{"compound": "Al2SiS", "space_group": "I-42d, #122", "system": "(110) facet, 11.7 Å film", "method": "SCAN+rVV10", "E_vac − E_VBM [eV]": 5.34}
{"compound": "gamma-WO3", "system": "substitutional Ti impurity at the W site (Ti_W) (site 2 of 2), 1 in 8", "method": "DFT (r2SCAN)", "maximum spin magnetic moment on a single atom [μ_B]": 0.722}
{"compound": "Ga5Al3N6P2", "space_group": "Cm, #8", "system": "substitutional Mg impurity at the Al site (Mg_Al) (site 3 of 3), 1 in 6", "method": "DFT (r2SCAN)", "substitution energy E_sub [eV]": 1.04}
{"compound": "Ag3Cu7", "space_group": "P4/mmm, #123", "system": "(110) facet, 6.0 Å film", "method": "DFT (r2SCAN)", "mean nearest-neighbour (NN) spacing [angstrom]": 2.508, "separation of the film's two opposite outermost atomic planes [angstrom]": 4.120, "shortest interatomic distance [angstrom]": 2.374}
{"compound": "MgLu2Ni9", "space_group": "R3m", "method": "SevenNet-0 (machine-learned potential)", "elastic stiffness constant C44 [GPa]": 47.37, "largest normal-mode wavenumber at the simulation cell's Brillouin-zone center [cm-1]": 322.9, "ν (Hill average)": 0.336, "isotropic aggregate V_P [km/s]": 4.799, "transverse acoustic velocity v_T in polycrystalline form [km/s]": 2.386, "θ_D^el [K]": 335.1}
{"compound": "Ba2NiZn", "space_group": "R3m, #160", "method": "SevenNet-0 (machine-learned potential)", "volume [Å³/atom]": 35.8}
{"compound": "D03 Fe3Ga", "system": "substitutional Pd impurity at the Fe site (Pd_Fe) (next to 8 Fe), 1 in 24", "method": "DFT (r2SCAN)", "N(E) within ~0.4 eV of E_F [states/eV per atom]": 0.759, "spin polarization around the Fermi energy [%]": -56.88, "total spin moment m_s of the cell [μ_B]": 59.59, "maximum spin magnetic moment on a single atom [μ_B]": 2.770}
{"compound": "Ba3Ag5", "space_group": "Cmcm, #63", "method": "MACE-MPA-0 (machine-learned potential)", "B_0 [GPa]": 21}
{"compound": "Ti2Mn2Ir2GaSi", "space_group": "P-4m2, #115", "method": "DFT (r2SCAN)", "N(E) within ~0.4 eV of E_F [states/eV per atom]": 0.542, "spin polarization around the Fermi energy [%]": -71.83, "maximum spin magnetic moment on a single atom [μ_B]": 0.608}
{"compound": "Na2LiCoH6", "space_group": "P-3m1, #164", "method": "hybrid DFT (HSE06)", "ΔH_f [eV atom⁻¹]": -0.34}
{"compound": "WMoSTeSe2", "space_group": "Cm, #8", "method": "r2SCAN+D3(BJ)", "harmonic mean of the directional hole effective masses [m₀]": 1.190, "ΔE_mix vs. Pm WMoSSe3 and Pm WMoSTe3 [meV/atom]": 3.454}
{"compound": "Ti5Ir3", "space_group": "P4/mmm, #123", "method": "DFT (PBEsol)", "N(E) within ~0.4 eV of E_F [states/eV per atom]": 0.770}
{"compound": "TiNi5Cu2", "space_group": "I4/mmm, #139", "method": "MACE-MPA-0 (machine-learned potential)", "B_0 [GPa]": 164}
{"compound": "MnCuGa", "space_group": "P6_3/mmc, #194", "method": "BEEF-vdW", "N(E) within ~0.4 eV of E_F [states/eV per atom]": 0.563, "spin polarization around the Fermi energy [%]": -32.74, "maximum spin magnetic moment on a single atom [μ_B]": 2.959}
{"compound": "BaCuBiSe3", "space_group": "P21/m", "system": "(010) surface, 8.3 Å film", "method": "hybrid DFT (HSE06)", "conduction band minimum below the vacuum level [eV]": 3.02}
{"compound": "Fr2Zn2Te3", "space_group": "C2/m, #12", "system": "(010) facet, 4.5 Å film", "method": "hybrid DFT (HSE06)", "remark": "doubtful: the cells may differ in a second way, such as a distortion that only some of them made, so their differences needn't come from the stated change", "theoretical band gap E_g [eV]": 2.76}
{"compound": "Ba2MgAs2", "space_group": "Cmc2_1, #36", "system": "(100) facet, 6.8 Å film", "method": "hybrid DFT (HSE06)", "mean nearest-neighbour (NN) spacing [angstrom]": 2.850, "separation of the film's two opposite outermost atomic planes [angstrom]": 4.770, "shortest interatomic distance [angstrom]": 2.547}
{"compound": "Gd2CuS2Te2O14", "space_group": "P-1, #2", "method": "DFT (PBEsol)", "lattice parameter a [angstrom]": 5.168, "b-axis length [angstrom]": 7.876, "lattice constant c [angstrom]": 8.150, "measured": "a = 5.189, b = 7.878, c = 8.152 Å (100 K, X-ray diffraction, on the paper's own axes)"}
{"compound": "NbW3Mo", "space_group": "Fmm2", "system": "(010) surface, 6.7 Å film", "method": "r2SCAN+SOC", "N(E) within ~0.2 eV of E_F [states/eV per atom]": 0.897}
{"compound": "Pb3Sn2S2Se3", "space_group": "R3m, #160", "method": "DFT (PBEsol)", "remark": "without LO-TO splitting", "highest phonon wavenumber at q = 0 (without LO–TO splitting) [cm-1]": 219}
{"compound": "SrMg2CrN4", "space_group": "Pmn2_1, #31", "system": "substitutional P impurity at the N site (P_N) (site 1 of 3), 1 in 16", "method": "DSH", "theoretical largest spacing between adjacent energy levels near the Fermi level [eV]": 3.197, "theoretical HOMO-LUMO gap [eV]": 3.197}
{"compound": "YCo2Ga2", "space_group": "I4/mmm, #139", "system": "(100) facet, 8.0 Å film", "method": "HSEsol", "remark": "doubtful: it includes the strain energy of another functional's geometry", "E_surf [J/m2]": 2.18}
{"compound": "RbLiCd3O4", "space_group": "Cm, #8", "system": "(010) facet, 3.7 Å film", "method": "hybrid DFT (HSE06)", "theoretical E_g (direct) [eV]": 2.610}
{"compound": "CrPt6Sb", "space_group": "P4/mmm, #123", "system": "neutral vacancy on the Pt sublattice (V_Pt) (next to 8 Pt and 4 Sb), 32-atom cell, from the pure elements", "method": "r2SCAN+rVV10", "formation energy [eV]": 0.16}